DFT results

Within rVV10, BiSbSTe2 (#8) (uniaxially strained by +1% along [010]) is found to have a computed smallest direct gap of 0.230 eV. ordered Mg0.25Zn0.75S (#215) was studied in DD-RSH-CAM, where its computed smallest direct gap equals 4.314 eV. Measurements on Mg0.25Zn0.75S (alloy, P63mc) find a band gap of 3.95 eV (film, 300 K, optical transmission). Within HSE06, post-perovskite MgGeO3 (#63) (uniaxial ε_[010] = +2.25%, ε⊥ = 0) is found to have a computed smallest direct gap of 4.551 eV. In the lab, unstrained MgGeO3 (Pbca) shows an optical gap of 5.68 eV (polycrystal, 295 K, diffuse reflectance). Within HSE06, CuTaN2 (#141) is found to have a computed smallest direct gap of 1.882 eV. NaRhS2 (#164) was studied in r2SCAN+D3(BJ)-ATM, where its computed smallest direct gap equals 1.373 eV. Sr3N2 (R-3c) was studied in HSE06, where its computed smallest direct gap equals 1.099 eV. Within HSE06, SnGe3S4 (P3m1) is found to have a computed smallest direct gap of 1.661 eV. Experiment gives Ge0.75Sn0.25S (Pnma) a smallest direct gap of 1.43 eV (nanostructure, diffuse reflectance). Ca2Sn3O8 (#12) (uniaxially strained by +2% along [010]) was studied in HSE06, where its computed smallest direct gap equals 4.473 eV. Within PBEsol, CuI (#216) (in the CuAt lattice) is found to have a computed smallest direct gap of 0.916 eV. When unstrained CuI (sphalerite, F-43m) is measured, the band gap is 2.95 eV (298 K, direct). Within evGW0@r2SCAN, Cd2Si2P3Bi (#5) is found to have a computed smallest direct gap of 1.104 eV. Within HSEsol, BaHfAs2O8 (#12) is found to have a computed smallest direct gap of 6.071 eV. Within r2SCAN0, ordered CuIn0.5Ga0.5Te2 (#121) is found to have a computed smallest direct gap of 1.588 eV. When CuIn0.5Ga0.5Te2 (alloy, I-42d) is measured, the band gap is 1.27 eV (film, optical absorption). Ba2TlTaO6 (Fm-3m) was studied in HSE06, where its computed smallest direct gap equals 4.286 eV. Within r²SCAN, ordered Sc0.5Al0.5YN2 (#10) is found to have a computed smallest direct gap of 0.685 eV. Within HSE06, MgZn5S3Te3 (#156) is found to have a computed smallest direct gap of 1.159 eV. Within r2SCAN+D3(BJ), MoSSe (#8) ((100) in-plane biaxial strain of +2.25%, no out-of-plane cell relaxation) is found to have a computed smallest direct gap of 1.229 eV. Within DD-RSH-CAM, Ba2LaBiO6 (#12) is found to have a computed smallest direct gap of 4.943 eV. In experiments on it, the optical gap is 1.77 eV (monoclinic double perovskite, powder, diffuse reflectance). LaHTeSe (#6) was studied in M08-SO, where its computed smallest direct gap equals 4.184 eV. Within HSE06, AgGa3As2Se2 (#115) (ε_biax = +1.2% in the (110) plane) is found to have a computed smallest direct gap of 0.824 eV, an energy relative to the unstrained cell of 1.864 meV/atom and a mean in-plane stress, positive in tension of 1.019 GPa. AuZn2AlTe4 (#121) was studied in mBJ, where its computed smallest direct gap equals 1.679 eV. MgAg2SnTe4 (#82) (uniaxial ε_[100] = +2.4%, ε⊥ = 0) was studied in MGGAC, where its computed smallest direct gap equals 1.304 eV. Within optB88-vdW, B2Ga2Al3As7 (R3m) is found to have a computed smallest direct gap of 0.257 eV. Zn3MoO6 (#148) was studied in r²SCAN, where its computed smallest direct gap equals 2.195 eV. SrYAgSe3 (Cmcm) (on the lattice of SrLaAgSe3) was studied in HSE06, where its computed smallest direct gap equals 2.514 eV. Pb3ZnSn2Te6 (#38) (in the Pb3CdSn2Te6 lattice) was studied in HSE06 (remark: doubtful), where its computed smallest direct gap equals 1.204 eV. HBr phase III was studied in evGW0@r2SCAN, where its computed smallest direct gap equals 8.449 eV. SrLaNaSSe2 (#63) was studied in HISS+SOC, where its computed smallest direct gap equals 3.181 eV. ordered Cd0.6Zn0.4Se0.4Te0.6 (#44) (ε_biax = +1% in the (010) plane) was studied in HSE12+SOC, where its computed smallest direct gap equals 1.444 eV, its energy relative to the unstrained cell equals 1.522 meV/atom and its mean in-plane stress, positive in tension equals 0.813 GPa. Within HSE06, MgPb2SSe2 (P-3m1) is found to have a computed smallest direct gap of 1.150 eV. Within PBEsol+D3, AlIn3P2AsSb (P1) (-1% uniaxial strain along [010]) is found to have a computed smallest direct gap of 0.437 eV. Within PBEsol, K3Ta2PO9 (P-3m1) is found to have a computed smallest direct gap of 2.628 eV. In2ScAlAs4 (#160) was studied in CAM-B3LYP, where its computed smallest direct gap equals 3.857 eV.